First-principles data

Q: What does PBE+U give for K₃Mn₂NiF₉ (space group P6₃/mmc, No. 194)?
A: The largest spin moment on one atom is 4.650 μB.

Q: What does PBEsol give for ordered W₀.₅Mo₀.₅Zn₆ (space group R3̄m, No. 166) (-4.5% biaxial strain in the (0001) plane)?
A: The largest spin moment on one atom is 0.000 μB.

Task: estimate the PBE result for YNiSi3 (space group Cmmm).
Answer: largest spin moment on one atom 0.000 μB

Q: What does LDA give for MnBi2Te4 (space group R-3m) (+1.5% uniaxial strain along [11-20]) (remark: not the ground state)?
A: The largest spin moment on one atom is 4.596 μB.
Experiment gives unstrained MnBi2Te4 (R-3m) an ordered moment of 4.04 μB (for Mn, 10 K, neutron powder diffraction).

Q: What does LDA give for Mg₃FeF₈ (space group Cmmm, No. 65) (+5.4% shear strain between [010] and [100])?
A: The largest spin moment on one atom is 3.508 μB.

Task: estimate the PBE+U result for EuInO2Cl (space group Cmcm).
Answer: largest spin moment on one atom 6.740 μB

Q: What does r²SCAN give for Na₂MgMnF₇ (space group Imma, No. 74)?
A: The largest spin moment on one atom is 3.730 μB.

Task: estimate the LDA result for MnCoC₂O₆ (space group R3̄, No. 148) (remark: not the ground state).
Answer: largest spin moment on one atom 4.279 μB

Task: estimate the PBE+U result for Cs₄FeO₃ (space group P1̄, No. 2).
Answer: largest spin moment on one atom 3.660 μB

Task: estimate the PBE result for Ti₃CoCGe₂ (space group Fd3̄m, No. 227).
Answer: largest spin moment on one atom 0.000 μB

Q: What does LDA give for ReO3-type FeF₃ (space group Pm3̄m, No. 221) (+1.6% biaxial strain in the (001) plane)?
A: The largest spin moment on one atom is 4.270 μB, the energy relative to the unstrained cell is 3.239 meV/atom and the mean in-plane stress, positive in tension is 3.152 GPa.
Experiment gives unstrained FeF3 (pyrochlore, Fd-3m) an ordered moment of 3.32 μB (for Fe, neutron diffraction).

Q: What does PBEsol give for VAlSe₃ (space group R32, No. 155) (remark: doubtful)?
A: The largest spin moment on one atom is 1.734 μB.

Q: What does PBE+U give for AgTlV₂O₆ (space group C2/c, No. 15)?
A: The largest spin moment on one atom is 0.000 μB.

Q: What does r²SCAN give for NiVO₃F (space group P2₁/m, No. 11)?
A: The largest spin moment on one atom is 1.660 μB.

Q: What does WC give for FeCl₂ (space group C2/m, No. 12) (+1% uniaxial strain along [010]) (remark: not the ground state)?
A: The largest spin moment on one atom is 3.467 μB.
In experiments on unstrained FeCl2 (CdCl2 type, R-3m), the ordered moment is 4.5 μB (for Fe, extrapolated to 0 K).

Task: estimate the r²SCAN result for a two-dimensional (2D) nanosheet of VS₂ (+1% biaxial strain in its plane).
Answer: largest spin moment on one atom 0.948 μB, energy relative to the unstrained cell 2.555 meV/atom and mean in-plane stress, positive in tension 1.373 N/m

Task: estimate the HSE06 result for spinel FeCr₂S₄.
Answer: largest spin moment on one atom 3.423 μB
In the lab, FeCr2S4 (Fd-3m) shows an ordered moment of 3.69 μB (for Fe, at 4 K, by neutron diffraction, on a powder).

Task: estimate the r²SCAN result for Mn₃ZnTe₄ (space group P4̄3m, No. 215).
Answer: largest spin moment on one atom 4.453 μB

Task: estimate the PBE+U result for Sr₄VMo₂O₁₂ (space group P1̄, No. 2).
Answer: largest spin moment on one atom 0.990 μB

Task: estimate the r²SCAN result for K2SrNiN6O12 (space group Fm-3) (at 1.5 GPa).
Answer: largest spin moment on one atom 1.465 μB

Q: What does r²SCAN give for CaCuFeF6 (space group P-31c)?
A: The largest spin moment on one atom is 4.140 μB.

Q: What does PBE+U give for BiPFe2O6 (space group R3m) (spins alternating (10-11) planes)?
A: The largest spin moment on one atom is 4.151 μB.

Q: What does PBEsol give for ordered CsCuCl₁.₅Br₁.₅ (space group Cm, No. 8) (-0.8% uniaxial strain along [010])?
A: The largest spin moment on one atom is 0.444 μB.

Task: estimate the LDA result for NbV₂ReS₈ (space group P3m1, No. 156) (remark: doubtful).
Answer: largest spin moment on one atom 0.014 μB